Computed values

When rhombohedral PtNi₃Ge₄ (R3) is calculated with DFT (LDA), the volume is 13.5 Å³ per atom. We ran DFT-PBE on MnP-type NiSi (Pnma) (+3% biaxial strain in the (001) plane) and found that its volume is 12.6 Å³ per atom. Experimentally, unstrained NiSi (Pnma) has a volume of 12.15 Å³/atom (diffraction). We ran GW (G0W0@PBE) on In2GaAlN4 (Cm) and found that its calculated smallest direct gap is 1.349 eV. When cubic potassium fluoride (Fm3̄m) (-1% strain applied along the [001] axis) is calculated with PBE+D3(BJ), the static dielectric constant is 5.8. As measured, unstrained KF (NaCl type, Fm-3m) has a static permittivity of 5.5 (infrared reflectivity oscillator fit). When tetragonal ordered Sn₀.₅Ge₀.₅S₂ (P4̄2₁m) is calculated with DFT-PBE (remark: without LO-TO splitting), the highest zone-center phonon is 353 cm⁻¹. When monoclinic MnFe₃ (P2/m) (+1.12% shear, axes [001] and [010]) is calculated with DFT-PBEsol, the magnetic moment is 1.75 μB per atom. We ran DFT-PBE on Ir2ZnSi2 (P-3m1) (+1.5% biaxial strain in the (0001) plane) and found that its volume is 15.1 Å³ per atom. When monoclinic manganese chloride (C2/m) (biaxially strained by -3.6% in the (001) plane) is calculated with r2SCAN+rVV10, the largest spin moment on one atom is 4.424 μB. When TaCo2 (Fd-3m) is calculated with DFT-r2SCAN, the density of states within about 0.2 eV of the Fermi level is 0.778 states/eV per atom, the spin polarisation near the Fermi level is 24.41 % and the largest spin moment on one atom is 1.517 μB. When monoclinic ReMoO₅ (Cc) (external pressure of 8 GPa) is calculated with SevenNet-0 (machine-learned potential), the volume is 11.3 Å³ per atom. When tetragonal calcium copper oxychloride (I4/mmm) is calculated with DFT-r2SCAN, the density of states within about 0.2 eV of the Fermi level is 0.116 states/eV per atom. When zinc-blende AlP (F-43m) is calculated with DFT-PBE, the Poisson's ratio (Hill average) is 0.260, the Vickers hardness (empirical estimate) is 7.126 GPa, the longitudinal speed of sound in a polycrystal is 7.939 km/s, the transverse speed of sound in a polycrystal is 4.523 km/s and the elastic Debye temperature is 543.7 K. When AlP (F-43m) is measured, the Vickers hardness is 9.4 GPa (zincblende) and the Debye temperature is 687 K (300 K). When trigonal In₂GaNAs₂ (P3m1) is calculated with DFT-PBE, the lowest optical phonon at the zone centre (negative if imaginary) is 35.66 cm⁻¹. When NiO (P42/mmc) (-1% uniaxial strain along [100]) is calculated with DFT (LDA), the energy relative to the unstrained cell is 0.714 meV/atom and the uniaxial stress, positive in tension is -2.472 GPa. When trigonal Au₂CuClBr₂ (P3m1) (cell parameters taken from Ag₂CuClBr₂) is calculated with DFT-PBE (remark: doubtful), the density of states within about 0.2 eV of the Fermi level is 0.299 states/eV per atom. When orthorhombic AgAu₂ (Cmcm) (biaxially strained by -1% in the (001) plane) is calculated with PET-MAD-S 1.6 (machine-learned potential), the energy relative to the unstrained cell is 1.081 meV/atom and the mean in-plane stress, positive in tension is -0.994 GPa. We ran PBE+U on NaV7O12 (R-3) and found that its formation energy is -2.38 eV per atom. We ran MACE-MPA-0 (machine-learned potential) on In4Al2As3Sb3 (C2) and found that its lowest optical phonon at the zone centre (negative if imaginary) is 46.53 cm⁻¹. We ran MACE-MPA-0 (machine-learned potential) on tetragonal LiMg₆FeO₈ (P4/mmm) and found that its volume is 9.7 Å³ per atom. We ran SCAN on HfTa (P4/mmm) (remark: without LO-TO splitting) and found that its highest zone-center phonon is 94 cm⁻¹. When GeSb2Se4 (I-4m2) is calculated with PET-OMAD-S (machine-learned potential), the volume is 25.3 Å³ per atom. When a sheet of GeIn2S2Te2 (on the lattice of GeBi2S2Te2) is calculated with rSCAN, the density of states within about 0.2 eV of the Fermi level is 0.242 states/eV per atom. We ran DFT-PBE on rhombohedral AgNiAsI (R3m) and found that its calculated band gap is 0.00 eV. When InGa3S4 (P3m1) is calculated with r2SCAN+D3(BJ), the density is 4.163 g/cm³, the mean distance to the nearest neighbour is 2.378 Å, the lattice constant a is 3.644 Å, the lattice constant c is 15.69 Å and the mean distance from the S site to its 3 nearest neighbours is 2.378 Å.